With GFN1-xTB (tight binding), we obtain for trigonal indium scandium nitride In<sub>5</sub>ScN<sub>6</sub> [P31m, #157] an elastic constant C44 of 18.46 GPa, a Poisson's ratio (Hill average) of 0.347, a longitudinal speed of sound in a polycrystal of 4.178 km/s, a transverse speed of sound in a polycrystal of 2.021 km/s and an elastic Debye temperature of 276.6 K.

With r2SCAN+rVV10, we obtain for hexagonal BP [P6<sub>3</sub>/mmc, #194] an elastic constant C44 of 7.36 GPa and a Poisson's ratio (Hill average) of 0.223. As measured, BP (F-43m) has a Poisson's ratio of 0.19.

With r²SCAN, we obtain for Cu an elastic constant C44 of 91.56 GPa, a Poisson's ratio (Hill average) of 0.342, a longitudinal speed of sound in a polycrystal of 5.084 km/s, a transverse speed of sound in a polycrystal of 2.494 km/s and an elastic Debye temperature of 369.6 K. Measurements on it find a C44 of 75.4 GPa (at room temperature, by averaging published measurements, on single crystals), a Poisson's ratio of 0.35 (fcc), a longitudinal speed of sound of 5.01 km/s (298 K), a transverse speed of sound of 2245 m/s (polycrystal, unstressed, polarized perpendicular to later stress axis, EMAR) and a Debye temperature of 315 K (3-layer polytype, calorimetric, fitted where Cm = half of 3R).

Calculations on tetragonal barium tin oxide Ba<sub>2</sub>SnO<sub>4</sub> [I4/mmm, #139] with rigid-ion Morse (force field) yield an elastic constant C44 of 30.43 GPa, a Poisson's ratio (Hill average) of 0.292, a longitudinal speed of sound in a polycrystal of 4.998 km/s, a transverse speed of sound in a polycrystal of 2.710 km/s and an elastic Debye temperature of 354.6 K.

Calculations on trigonal SSeZr [P3m1, #156] with PET-OMAD-S+D3(BJ) (machine-learned potential) yield an elastic constant C44 of 21.77 GPa.

With MACE-MPA-0 (machine-learned potential), we obtain for Ca2AuScO4 [P4/mmm] an elastic constant C44 of 6.28 GPa.

Calculations on trigonal LiOSY [P3m1, #156] with MACE-MPA-0 (machine-learned potential) yield an elastic constant C44 of 14.87 GPa, a Poisson's ratio (Hill average) of 0.348, a longitudinal speed of sound in a polycrystal of 5.837 km/s, a transverse speed of sound in a polycrystal of 2.821 km/s and an elastic Debye temperature of 359.4 K.

Calculations on trigonal AsGa<sub>3</sub>P<sub>2</sub> [P3m1, #156] (lattice parameters set to In<sub>3</sub>P<sub>2</sub>As values) with PET-OMAD-S (machine-learned potential) yield an elastic constant C44 of 30.23 GPa, a Poisson's ratio (Hill average) of 0.020, a longitudinal speed of sound in a polycrystal of 4.242 km/s, a transverse speed of sound in a polycrystal of 2.969 km/s and an elastic Debye temperature of 322.7 K.